First-principles data

1. Ta2WSiTe6 (Pnma): r²SCAN+rVV10 atomic volume 25.7 Å^3/atom
2. triclinic ordered CsK0.75Na0.25WS4 (P1): HSE06+D3 atomic volume 28.5 Å^3/atom
3. rhombohedral TiSn4Ge3O12 (R-3): DFT-r2SCAN atomic volume 15.6 Å^3/atom
4. Fe3Sn (Pm-3m): DFT-r2SCAN atomic volume 14.0 Å^3/atom [expt.: Fe3Sn (P63/mmc): volume 13.98 Å³/atom (diffraction)]
5. hexagonal CaSb (P6_3/mmc): DFT-r2SCAN atomic volume 32.4 Å^3/atom
6. Cu3Ga (Fm-3m): DFT-r2SCAN atomic volume 12.1 Å^3/atom
7. Ru3Pt (P-6m2): DFT-r2SCAN atomic volume 14.0 Å^3/atom
8. CeTe2O6 (Pbcn): DFT-r2SCAN atomic volume 15.2 Å^3/atom [expt.: CeTe2O6 (P21/c): volume 15.12 Å³/atom (diffraction)]
9. orthorhombic LiSr3PaN4 (Pnna): DFT-r2SCAN atomic volume 18.9 Å^3/atom
10. tetragonal LaLuSb (I4/mmm): DFT-r2SCAN atomic volume 30.3 Å^3/atom
11. CaB4O7 (Pnma): DFT-r2SCAN atomic volume 8.1 Å^3/atom
12. trigonal Mg3MnNi5 (P-3m1): DFT-r2SCAN atomic volume 13.4 Å^3/atom
13. tetragonal NdTaO4 (I-4): DFT-r2SCAN atomic volume 14.1 Å^3/atom [expt.: NdTaO4 (C2/c): volume 13.12 Å³/atom (diffraction)]
14. orthorhombic ordered BiSe0.5S1.5 (Cmc2_1): vdW-DF-cx atomic volume 24.9 Å^3/atom
15. monoclinic Mn4FeSb4 (C2/m): DFT-r2SCAN atomic volume 20.6 Å^3/atom
16. tetragonal ZrRu2Si2 (I4/mmm): DFT-r2SCAN atomic volume 15.5 Å^3/atom
17. CaO (Fm-3m): DFT-r2SCAN atomic volume 14.4 Å^3/atom
18. Li2La3C (I4/mmm): DFT-r2SCAN atomic volume 28.3 Å^3/atom
19. ScClF2 (Cmcm): HSE06+D3 atomic volume 17.0 Å^3/atom
20. Cu2GaBS4 (I-4): r²SCANh atomic volume 16.3 Å^3/atom
21. orthorhombic Ti2WSi6 (C222): DFT-r2SCAN atomic volume 13.7 Å^3/atom
22. TlAl7P8S32 (P2): HSE06+D3 atomic volume 21.4 Å^3/atom
23. rhombohedral TlGaO2 (R32): DFT-r2SCAN atomic volume 15.6 Å^3/atom
24. In2Se5 (P21/m): r²SCAN+rVV10 atomic volume 28.6 Å^3/atom